{"compound": "Pb₂TiCaO₆", "space_group": "P4mm", "method": "SCAN", "calculated smallest direct gap [eV]": 1.992}
{"compound": "C₄H₃F₂N", "space_group": "Pbca", "system": "at 2 gigapascals", "method": "rVV10", "hole mass (harmonic mean over directions) [m_e]": 2.068}
{"compound": "PtSn4-type Sn₄Ir", "system": "(010) biaxial strain, ε = -3.6%", "experimental value": "unstrained Sn4Ir (I41/acd): band gap = 0 eV (a metal, no gap)", "method": "HSE06 hybrid DFT", "calculated band gap [eV]": 0.00}
{"compound": "Zn₂Cr₄CP", "space_group": "P3̄m1", "method": "MVS", "remark": "doubtful", "largest spin moment on one atom [μB]": 2.551}
{"compound": "CrRh4", "space_group": "I4/m", "system": "-2% biaxial strain in the (001) plane", "method": "r2SCAN meta-GGA", "net magnetic moment [μB/atom]": 0.35}
{"compound": "ScAl6GaN8", "space_group": "P3m1", "system": "+1.2% uniaxial strain along [0001]", "method": "HSE06+BSE", "binding energy of the lowest direct exciton [eV]": 0.597, "energy of the lowest bright exciton [eV]": 3.671, "onset of strong absorption (10 per μm) [eV]": 3.644, "reflectance at 589 nm [%]": 14.88, "refractive index at 589 nm": 2.256}
{"compound": "CsVCl6", "space_group": "F-43m", "method": "PET-OMat-S (machine-learned potential)", "bulk modulus [GPa]": 5}
{"compound": "MnCa₂SbO₆", "space_group": "C2/m", "system": "[001]–[010] shear strain: +1.2%", "method": "r²SCANh", "remark": "not the ground state", "calculated band gap [eV]": 2.03}
{"compound": "Ga₂ZnHf", "space_group": "P4/mmm", "method": "MACE-MPA-0 (machine-learned potential)", "lowest optical phonon at the zone centre (negative if imaginary) [cm⁻¹]": 105.6}
{"compound": "cesium niobate", "space_group": "R3m", "experimental value": "CsNbO3 (P21/c): volume = 18.67 Å³/atom (diffraction)", "method": "MACE-MPA-0 (machine-learned potential)", "volume [Å³/atom]": 16.0}
{"compound": "Al₃Cu₃Rh", "space_group": "R3m", "method": "MACE-MPA-0 (machine-learned potential)", "shear modulus (Hill average) [GPa]": 47.91, "Young's modulus (Hill average) [GPa]": 126.5, "elastic constant C11 [GPa]": 167.2, "elastic constant C12 [GPa]": 83.39, "elastic constant C13 [GPa]": 82.58, "elastic constant C33 [GPa]": 233.9}
{"compound": "W2CrSe4Te2", "space_group": "P3m1", "method": "GW (G₀W₀@PBE)", "calculated smallest direct gap [eV]": 0.778}
{"compound": "RuLa₅Se₄", "space_group": "I4/m", "method": "HSE06 hybrid DFT", "density of states within about 0.2 eV of the Fermi level [states/eV per atom]": 0.587}
{"compound": "AuUCsTe₃", "space_group": "Cmcm", "method": "DFT (PBEsol)", "lattice constant a [Å]": 4.319, "lattice constant b [Å]": 16.91, "lattice constant c [Å]": 11.14, "density [g/cm³]": 7.761, "mean distance to the nearest neighbour [Å]": 2.953, "shortest distance from Au to its first shell of neighbours [Å]": 2.722}
{"compound": "VZr₃C₂P₂", "space_group": "P3̄m1", "method": "PET-MAD-S 1.6 (machine-learned potential)", "remark": "without LO-TO splitting", "highest zone-center phonon frequency [cm-1]": 538}
{"compound": "TaMnO₄", "space_group": "P2/c", "method": "PET-OMat-S (machine-learned potential)", "volume [Å³/atom]": 11.4}
{"compound": "ZrMo2Si3C6", "space_group": "P3m1", "method": "r2SCAN meta-GGA", "lattice constant a [Å]": 3.189, "lattice constant c [Å]": 16.45, "density [g/cm³]": 5.038, "mean distance to the nearest neighbour [Å]": 1.945}
{"compound": "Mo₄WNb₂", "space_group": "Fmm2", "system": "ε_[010] = +1.2%, uniaxial", "method": "PET-OMAD-S (machine-learned potential)", "energy relative to the unstrained cell [meV/atom]": 1.290, "uniaxial stress, positive in tension [GPa]": 2.234}
{"compound": "beta-cesium lead bromide", "system": "(001) biaxial strain, ε = -1.2%", "experimental value": "unstrained CsPbBr3 (Pnma): hole mass = 0.26 m_e (angle-resolved photoelectron spectroscopy)", "method": "r2SCAN meta-GGA", "hole mass (harmonic mean over directions) [m_e]": 0.251, "energy relative to the unstrained cell [meV/atom]": 1.497, "mean in-plane stress, positive in tension [GPa]": -0.456}
{"compound": "Si2H7NS", "space_group": "Cc", "method": "HSE06 hybrid DFT", "calculated band gap [eV]": 4.00}
{"compound": "V2Co", "space_group": "P-3m1", "method": "DFT (PBEsol)", "volume [Å³/atom]": 11.8}
{"compound": "CaTlSbBr₆", "space_group": "P312", "method": "PET-OMAD-S (machine-learned potential)", "formation energy [eV/atom]": -1.26}
{"compound": "Ti₂P₂O₉", "space_group": "P2₁/c", "system": "ε_[010] = -0.8%, uniaxial", "experimental value": "unstrained Ti2P2O9 (P-1): volume = 14.88 Å³/atom (diffraction)", "method": "MACE-MPA-0 (machine-learned potential)", "volume [Å³/atom]": 16.1}
{"compound": "InScY₂N", "space_group": "P4/mmm", "method": "HSE06 hybrid DFT", "remark": "doubtful: it includes the strain energy of another functional's geometry", "formation energy [eV/atom]": -1.17}